GGA-PBEsol predicts that a (110)-oriented tetragonal HfTiN2 surface in P4/mmm, tetragonal (slab thickness = 4.4 Å) has a density of states within about 0.2 eV of the Fermi level of 0.524 states/eV per atom.
PBE+D3 predicts that orthorhombic As has a density of states within about 0.4 eV of the Fermi level of 0.123 states/eV per atom.
GGA-PBE gives a nanosheet of monoclinic SnPtSe4 in P2/c, monoclinic (layer number N = 1) an ionization energy of 6.0 eV.
HSE06@PBE gives the (100) surface of InGa2P2As in Imm2 (6.1 Å film) a calculated smallest direct gap of 1.596 eV.
GGA-PBE gives a (11-20)-oriented hexagonal LuAuGe surface in P63mc, hexagonal (slab thickness = 6.7 Å) a surface energy of 1.2 J/m².
GGA-PBEsol predicts that a (001)-oriented monoclinic Pt2NiTe3 surface in C2/m, monoclinic (slab thickness = 7.6 Å) has a density of states within about 0.2 eV of the Fermi level of 0.378 states/eV per atom.
r²SCAN gives W2CTa in R-3m a lattice constant a of 3.033 Å and a lattice constant c of 21.15 Å.
LDA predicts that a (100)-oriented orthorhombic TiVCo2Si2 surface in Pmn21, orthorhombic (slab thickness = 3.6 Å) (remark: doubtful: it includes the strain energy of another functional's geometry) has a surface energy of 2.9 J/m².
GGA-PBE gives the (0001) surface plane of low quartz (SiO2) (slab thickness = 9.1 Å) an ionization energy of 8.1 eV. In the lab, SiO2 (amorphous) shows an ionisation energy of 9.4 eV.
GGA-PBE predicts that a (11-20)-oriented hexagonal TaPbS2 surface in P63/mmc, hexagonal (slab thickness = 8.4 Å) has a surface energy of 1.0 J/m².
GGA-PBE predicts that Mg substituting for Ag in Heusler LiAg2In in Fm-3m (1 in 16) has a lattice constant a of 6.653 Å, a mean distance from the doped site to its 8 nearest neighbours of 2.958 Å and a change in volume per atom of 0.728 %.
PET-OMat-S (machine-learned potential) gives neutral Te_Ge in rhombohedral GeSb2Te4 in R-3m, rhombohedral (pure-element reservoirs, 28-atom supercell) a formation energy of 0.4 eV.
PBEsol+U predicts that orthorhombic NaLi3Cu4O4 in Imm2, orthorhombic has a hole mass (harmonic mean over directions) of 2.856 m_e.
GGA-PBE predicts that hexagonal MgFeB4 in P6/mmm, hexagonal has a magnetic moment of 0.4 μB per atom.
PBE0@PBE predicts that a (10-10)-oriented 2H-GaP surface (slab thickness = 10.0 Å) has a calculated smallest direct gap of 2.911 eV. Measurements on GaP (wurtzite, P63mc) find a band gap of 2.13 eV (nanostructure, 4 K).
HSE06@PBE predicts that a (110)-oriented orthorhombic GeSiO4 surface in C2221, orthorhombic (slab thickness = 10.2 Å) has a calculated band gap of 5.8 eV.
GGA-PBE predicts that a (001)-oriented Ge-III surface (H-terminated 3.6 Å slab) has a surface energy relative to the bulk and H2 molecules of 0.339 J/m².
GGA-PBE gives Hf_Ti (6-fold site) in tetragonal BaSrTi2O6 in P4mm, tetragonal (1 in every 6 substituted) (remark: doubtful) a substitution energy of -0.9 eV.
WC gives a (001)-oriented rock-salt SnTe surface in Fm-3m, cubic (slab thickness = 15.7 Å) (remark: doubtful: the k-points may have missed a band edge, or a crossing of bands) a calculated band gap of 0.3 eV. When bulk SnTe (Fm-3m) is measured, the band gap is 0.2 eV.
GGA-PBE gives tetragonal RuO2 in P42/mnm, tetragonal a density of states within about 0.4 eV of the Fermi level of 0.634 states/eV per atom.
r²SCAN predicts that a (111)-oriented fcc Co surface (slab thickness = 16.2 Å) has a magnetic moment of 1.8 μB per atom.
WC gives the (11-20) surface of YAlO3 in R-3c (7.9 Å film) an ionization energy of 6.4 eV.
MS2 predicts that a (110)-oriented antifluorite Na2Se surface in Fm-3m, cubic (slab thickness = 14.5 Å) has an electron affinity of 2.3 eV.
GGA-PBEsol gives a (10-10)-oriented trigonal HfZr2CN2 surface in P-3m1, trigonal (slab thickness = 8.4 Å) a mean distance to the nearest neighbour of 2.137 Å, a distance between the film's outermost nuclei of 7.105 Å and a shortest distance between two atoms of 2.018 Å.